Crystal & Symmetry & Case & Theory & Remark & Result & experiment \\
\hline
cubic K2SnCl6 & Fm-3m & -1.5% uniaxial strain along [110] & PBEsol+D3(BJ) & - & calculated direct band gap 2.302 eV & - \\
MnAu2Ag6 & P-1 & - & PBEsol+DMFT & - & largest long-lived d-shell local moment in the paramagnetic state 3.832 μB; maximum instantaneous local moment of a d shell 3.908 μB & - \\
Co4 Ge2 Ni1 & #166 & +0.75% (0001) biaxial strain & BEEF-vdW & - & magnetization M 0.30 Bohr magnetons per atom & - \\
Al1 Cu3 Mn4 & #71 & - & r2SCAN meta-GGA & doubtful & unit-cell edge length c 11.30 angstrom & - \\
YAB (YAl3B4O12) & R32 & at 16 GPa & HSE06+BSE & - & lowest direct exciton binding energy 1.408 eV; excitation energy of the lowest-lying bright excitonic state 6.539 eV; index of refraction n at a wavelength of 589 nm accounting for electron-hole attraction 1.822 & YAl3B4O12 (R32) at ambient pressure: refractive index = 1.7553 (at 1064 nm, in the basal plane) \\
Mg1 Pb1 Pd4 Sn1 Y1 & #12 & at p = 10 GPa & DFT-LDA & - & density of states within about 0.4 eV of the Fermi energy 0.404 states/eV per atom & - \\
Al6 Co2 Cu1 Rh2 Ru1 & #25 & - & HSE06 hybrid DFT & - & formation energy -0.80 eV/atom & - \\
Ce1 F1 N1 & #166 & lattice parameters set to ThNF values & sX-LDA & - & calculated bandgap energy 2.14 eV & - \\
PTeSe3 & P21/m & at 6 GPa & MS2 & doubtful & density of states within about 0.2 eV of the Fermi energy 0.377 states/eV per atom & - \\
Cl5 Cu1 K4 & #160 & - & MACE-MPA-0 (machine-learned potential) & - & formation energy -1.59 eV/atom & - \\
Ga5Al3Se5S3 & P3m1 & at 3 GPa & DFT-LDA & - & calculated bandgap energy 0.66 eV & - \\
1T-PtS$_2$ & - & sheared by +6.75% between the [11-20] and [0001] axes & rVV10 & doubtful: the gap is so narrow that the bands may be inverted & effective mass of electrons 0.25 m_0 & - \\
Ba2 C6 Mg1 N6 O6 & #148 & - & r2SCAN meta-GGA & - & calculated bandgap energy 4.70 eV & - \\
Ba2 Bi1 K2 Sb1 & #99 & - & DFT-LDA & - & effective mass of electrons 0.21 m_0 & - \\
GaAl5SbAs5 & Pmm2 & - & PET-OMAD-S (machine-learned potential) & - & bulk elastic modulus 63 GPa & - \\
Ba2 O8 Si3 & #12 & lattice parameters set to Sr$_2$Si$_3$O$_8$ values & HSE06 hybrid DFT & - & calculated direct band gap 5.886 eV & - \\
CaPS3 & R-3 & +1.5% uniaxial strain along [1-100] & rev-vdW-DF2 & - & strain energy per atom 0.952 meV atom⁻¹; uniaxial stress σ (positive in tension) 0.875 GPa & - \\
Pd2 Sn1 & #194 & - & PET-OMat-S (machine-learned potential) & without LO-TO splitting & ω$_{max}$(Γ) 197 cm-1 & - \\
Al4 Ge1 Ni5 & #123 & - & HSE06 hybrid DFT & - & lowest optical phonon frequency at Γ (imaginary shown as negative) 49.37 cm-1 & - \\
Ni3 V1 & #194 & - & DFT (PBEsol) & - & density of states within about 0.2 eV of the Fermi energy 0.869 states/eV per atom & - \\
Pt2Cu2Zn & R-3m & - & r2SCAN+rVV10 & - & density of states within about 0.2 eV of the Fermi energy 0.407 states/eV per atom & - \\
Hg1 Mg1 Te6 Zn4 & #156 & - & PET-OMat-S+D3(BJ) (machine-learned potential) & - & bulk elastic modulus 44 GPa & - \\
Ni5Au3 & Cmmm & - & SevenNet-0 (machine-learned potential) & - & average volume per atom 13.6 Å^3/atom & - \\
chalcopyrite MgSiP$_2$ & - & -1.5% uniaxial deformation along [110] & B1WC & - & calculated direct band gap 2.113 eV & unstrained MgSiP2 (chalcopyrite, I-42d): band gap = 2.34 eV (UV-vis-NIR transmittance) \\